Calculated properties

| crystal | symmetry | method | result | measured |
|---|---|---|---|---|
| S2Ti | No. 164 | PBE+D3(BJ) | incompressibility 46 GPa | bulk modulus = 45.9 GPa (by x-ray diffraction under pressure) |
| Hg5S2Se2Te | No. 160 | Stillinger-Weber (force field) | mean atomic volume 27.8 Å³/atom | - |